compound; space group; system; theory; remark; result; measured
YScGaN₃; P3m1; -; r²SCAN; -; electron effective mass 0.38 electron masses; -
W₄Cr₃; C2/m; -; GGA-PBEsol; -; mean distance from the Cr site to its 8 nearest neighbours 2.624 Å; -
LaLuAl₂O₆; P-3m1; -; MACE-MPA-0 (machine-learned potential); -; bulk modulus 151 GPa; -
PdCo2; P-6m2; -; GGA-PBE; -; "density 9.869 g/cm³; mean distance to the nearest neighbour 2.518 Å; lattice constant a 2.638 Å; lattice constant c 25.04 Å; mean distance from the Pd site to its 12 nearest neighbours 2.649 Å"; -
HgZnS₂; P3m1; -; WC; -; computed band gap 0.35 eV; -
PbTiO₂S; P4mm; -; GW (G₀W₀@LDA); -; computed smallest direct gap 2.569 eV; -
beta-HgS; F-43m; -; LDA; -; volume 24.8 Å³ per atom; volume 25.05 Å³/atom (diffraction)
Si₄GeC₃; P-43m; uniaxial [111] strain of -0.5%; GGA-PBE; -; volume 12.9 Å³ per atom; -
LaRu3Si2; P6/mmm; -; GGA-PBEsol; -; computed band gap 0.00 eV; LaRu3Si2 (phase not stated): band gap 0 eV (a metal, no gap)
HfVSe₄; P2/m; (100) in-plane biaxial strain of -0.75%; PBE+D3(BJ); doubtful: the average over energy may be far from the value at the Fermi level itself, and can even change the other way; "density of states within about 0.2 eV of the Fermi level 0.449 states/eV per atom; spin polarisation near the Fermi level 66.95 %"; -
InGaSSe; P-6m2; -3% strain along [1-100], no Poisson relaxation; PBE+D3(BJ); -; "mean distance to the nearest neighbour 2.485 Å; shortest distance from In to its first shell of neighbours 2.598 Å; longest distance from In to its first shell of neighbours 2.769 Å"; -
Cr₂MoO₆; Aea2; -; PBE+U; -; formation energy -2.07 eV per atom; -
Cd₅S₂SeTe₂; I-4m2; -; LDA; -; volume 27.5 Å³ per atom; -
InAlN2; R3m; -1.6% uniaxial strain along [0001]; GGA-PBE; -; "hole mass (harmonic mean over directions) 0.333 m_e; energy relative to the unstrained cell 3.194 meV/atom; uniaxial stress, positive in tension -4.691 GPa"; -
K2NiF4-type Ba₂ZrO₄; -; -; GGA-PBEsol; -; "lowest optical phonon at the zone centre (negative if imaginary) 82.61 cm⁻¹; mean electronic relative permittivity 4.573"; -
MgCdZnSe₃; P3m1; -; MACE-MPA-0+D3(BJ) (machine-learned potential); -; formation energy -0.82 eV per atom; -